Calculations on Co3Fe2Ni2Pt7 [P4mm] with GGA-PBEsol yield an energy of formation of -0.1 eV per atom. Calculations on cubic MoNiO6Sr2 with RPBE (remark: doubtful: it includes the strain energy of another functional's geometry) yield an energy of formation of -2.1 eV per atom. Measurements on MoNiO6Sr2 (I4/m) find a formation enthalpy of -2418 kJ/mol, or -2.506 eV/atom (powder, 298.15 K, drop solution calorimetry). Calculations on Ge3Se2SnTe2 [Pm] with SevenNet-0 (machine-learned potential) (remark: doubtful: it includes the strain energy of another functional's geometry) yield an energy of formation of -0.2 eV per atom. Calculations on NiCuAl [P3m1] with GGA-PBE yield an energy of formation of -0.1 eV per atom. With GGA-PBE, we obtain for ordered Mg0.2Zn0.8O [I-4m2] an energy of formation of -1.7 eV per atom. With SevenNet-0 (machine-learned potential), we obtain for Ga3PAs2 [Cm] an energy of formation of -0.4 eV per atom. With GGA-PBE, we obtain for HfZrTi2O8 [P-4m2] (remark: doubtful: it includes the strain energy of another functional's geometry) an energy of formation of -3.1 eV per atom. Calculations on ordered Ta0.5Nb0.5O2 [Cmmm] with GGA-PBE yield an energy of formation of -2.6 eV per atom. Calculations on CHf2N3Ti2 [R-3m] with optB88-vdW (remark: doubtful: it includes the strain energy of another functional's geometry) yield an energy of formation of -1.8 eV per atom. Calculations on HfO4Sn [P2/c] with SevenNet-l3i5 (machine-learned potential) yield an energy of formation of -2.6 eV per atom. With GGA-PBEsol, we obtain for AlCu2InO4 [P-3m1] an energy of formation of -1.5 eV per atom. With GGA-PBE, we obtain for Cr2NiO3 [P-3m1] an energy of formation of -1.0 eV per atom. Calculations on Ge2S3Se3Sn2 [C2/m] with rev-vdW-DF2 yield an energy of formation of -0.3 eV per atom. Calculations on IrNi3Sn4 [R3m] with LDA yield an energy of formation of -0.2 eV per atom. With r²SCAN, we obtain for matlockite-type BaFCl [P4/nmm] an energy of formation of -3.6 eV per atom. With GGA-PBE, we obtain for CdSb4Sn2Zn [Ama2] an energy of formation of 0.0 eV per atom.